First-principles data

Ca4PBr5 [C2/m, monoclinic], (010) surface plane, slab thickness = 8.3 Å
functional: DFT-HSE06
computed direct gap E_g,dir: 2.550 eV

CuK5Sb2 [R-3m, rhombohedral]
functional: DFT-HSE06
computed direct gap E_g,dir: 1.676 eV

RhClI2 [C2/m, monoclinic], 2D sheet, layer count 2
functional: HSE12s
computed direct gap E_g,dir: 2.358 eV
hole effective mass m_h* harmonically averaged over directions: 1.752 mₑ

Sr2YTaO6 [P21/c]
functional: DFT-HSE06
computed direct gap E_g,dir: 5.550 eV
experiment: band gap = 4.7 eV (powder, diffuse reflectance)

BaGaSnH [P3m1], (11-20) surface, 9.0 Å film
functional: HISS+SOC
computed direct gap E_g,dir: 0.918 eV

RbScS2 [R-3m], (11-20) surface, 9.5 Å film
functional: HISS
computed direct gap E_g,dir: 3.230 eV

AgMgCl3 [R-3, rhombohedral]
functional: HSEsol
computed direct gap E_g,dir: 4.542 eV

In3Al2N2P3 [Imm2], (100) surface, 7.5 Å film
functional: DFT-PBEsol
computed direct gap E_g,dir: 0.600 eV

KNa2VSe4 [I-42m]
functional: DFT-HSE06
computed direct gap E_g,dir: 1.920 eV

Cd2Rb2SSe2 [C2/m, monoclinic], (110) surface plane, slab thickness = 12.2 Å
functional: HISS
computed direct gap E_g,dir: 2.876 eV

Na2KCsTe2 [P-3m1, trigonal]
functional: DFT-HSE06
computed direct gap E_g,dir: 2.729 eV

InBiS [C2/m], sheet, 1 layer
functional: MS-PBEl
computed direct gap E_g,dir: 1.456 eV

HgAg2I4 [I-42m, tetragonal], (101) surface plane, slab thickness = 17.0 Å
functional: HSE12s
computed direct gap E_g,dir: 2.636 eV
experiment: HgAg2I4 (I-4): band gap = 2.45 eV (nanostructure, diffuse reflectance)

SnPt2O6 [C2/m], sheet, 1 layer
functional: HSE06+D3
computed direct gap E_g,dir: 3.784 eV

AlInBaTe4 [P4/nbm, tetragonal], (101) surface plane, slab thickness = 8.1 Å
functional: DFT-PBEsol
computed direct gap E_g,dir: 1.247 eV

ZnCd4SSe4 [R3m, rhombohedral], (11-20) surface plane, slab thickness = 8.4 Å
functional: HISS
computed direct gap E_g,dir: 2.743 eV

Al2Si2O7 [P21/c, monoclinic], (010) surface plane, slab thickness = 4.7 Å
functional: N12-SX
computed direct gap E_g,dir: 6.082 eV

PdBaCl4 [Pbcn, orthorhombic], (010) surface plane, slab thickness = 6.2 Å
functional: HISS
computed direct gap E_g,dir: 3.975 eV

SnO [Pca21, orthorhombic]
functional: GLLB-SC
computed direct gap E_g,dir: 3.258 eV
experiment: SnO (P4/nmm): smallest direct gap = 2.5 eV

TlCl [Fm-3m]
functional: DFT-HSE06
computed direct gap E_g,dir: 3.329 eV
experiment: TlCl (CsCl structure, Pm-3m): smallest direct gap = 3.41 eV (4.2 K, X6+ to X6-)

AuCaSrN [Cmcm, orthorhombic], (110) surface plane, slab thickness = 10.8 Å
functional: DFT-HSE06
computed direct gap E_g,dir: 0.589 eV

Ga2CdGeO6 [C2/c, monoclinic]
functional: DFT-HSE06
computed direct gap E_g,dir: 3.539 eV

K2HSBr [P21/m, monoclinic], (010) surface plane, slab thickness = 9.6 Å
functional: DFT-HSE06
computed direct gap E_g,dir: 4.090 eV

rock-salt SrPo, (001) surface plane, slab thickness = 10.1 Å
functional: mTASK
computed direct gap E_g,dir: 3.496 eV

HfSSe [P21/m], sheet, 1 layer
functional: HSE06+D3(BJ)
computed direct gap E_g,dir: 1.558 eV

ZnCdSeTe [Cc, monoclinic], (010) surface plane, slab thickness = 12.9 Å
functional: DFT-HSE06
computed direct gap E_g,dir: 2.216 eV

ZnBeTe2 [Cm, monoclinic], (010) surface plane, slab thickness = 6.2 Å
functional: DFT-HSE06
computed direct gap E_g,dir: 2.413 eV

Pb2BaC2O6F2 [R-3m, rhombohedral], 2D sheet, layer count 3
functional: HSE12s
computed direct gap E_g,dir: 5.577 eV

CoAuS2 [P63/mmc, hexagonal]
functional: DFT-HSE06
computed direct gap E_g,dir: 2.316 eV

gamma-InSe [R3m, rhombohedral]
functional: PBEsol+D3(BJ)
computed direct gap E_g,dir: 0.304 eV
experiment: smallest direct gap = 1.35 eV (rhombohedral)

alpha-Ga2O3 [R-3c, rhombohedral], (11-20) surface plane, slab thickness = 7.5 Å
functional: HISS
computed direct gap E_g,dir: 4.354 eV
experiment: bulk Ga2O3 (corundum, R-3c): smallest direct gap = 5.32 eV

CdPb3S4 [Imm2, orthorhombic]
functional: DFT-HSE06
computed direct gap E_g,dir: 1.831 eV